First-principles data

alpha-iron disilicide (101), 9.5 Å thin film; r2SCAN; calculated band gap 0.00 eV; vs expt.: FeSi2 (β, Cmce): band gap = 0.83 eV (single crystal, indirect, p-type, extrapolated to 0 K, exciton binding energy of 12.6 meV assumed, optical absorption)
beta-diniobium carbide (11-20), 5.4 Å thin film; HSE06; density of states within about 0.2 eV of the Fermi level 0.556 states/eV per atom
Sc3Ir2NiSn3 (P-62m), Sn-site In, with 11.1% indium; r2SCAN; lattice constant a 7.533 Å; lattice constant c 3.313 Å; mean distance from the doped site to its 4 nearest neighbours 2.736 Å; change in volume per atom -0.146 %
ordered Sn0.25Si0.75 (P3m1), neutral Si vacancy defect (site 5 of 9), 48-atom supercell, Si-rich conditions; BEEF-vdW (remark: doubtful: it includes the strain energy of another functional's geometry); formation energy 0.84 eV
V (vanadium) (Fd-3m), (001) surface plane, 6.3 Å thin film; vdW-DF (remark: doubtful: it includes the strain energy of another functional's geometry); surface energy 2.59 J/m2; vs expt.: V (bcc, Im-3m): mean surface energy = 2.5 J/m²
wurtz-stannite Ag2CdSiS4; HSE06; lattice constant a 7.696 Å; lattice constant b 7.077 Å; lattice constant c 6.613 Å; vs expt.: a = 7.957 Å (single crystal, 294 K, single-crystal X-ray diffraction, on the paper's own axes)
In4Ga2PAs5 (P1); r2SCAN; calculated widest gap near the Fermi level 0.337 eV; calculated gap between filled and empty levels 0.337 eV
Rb2NaRhBr6, (10-10) slab, ~13 Å thick, indexed on the ordered crystal's axes; r2SCAN; ionization energy 5.57 eV
Mg3Cd2Zn3O8 (P3m1); HSE06; calculated widest gap near the Fermi level 2.217 eV; calculated gap between filled and empty levels 2.217 eV
Cs6TaNbPo8 (P-43m); MS0; formation energy -0.55 eV/atom
Ru2PdNiGe4 (Pm); HSE06; volume 14.6 Å³/atom
Sr2YS3 (10-10) (P-3m1), 10.5 Å thin film; HISS; work function 3.32 eV
MgPdF6 (R-3), Mg-site Ca, 1/4 substitution; r2SCANh; calculated widest gap near the Fermi level 3.407 eV; calculated gap between filled and empty levels 3.407 eV
TiNiGe (P4/nmm); HISS; density of states within about 0.4 eV of the Fermi level 0.265 states/eV per atom
L12 Pt3Sn, Pt-site In, 1/24 substitution; PET-OMat-S (machine-learned potential); substitution energy 0.65 eV
TeSO4 (Ima2); TASK; median energy of the optical transitions 8.148 eV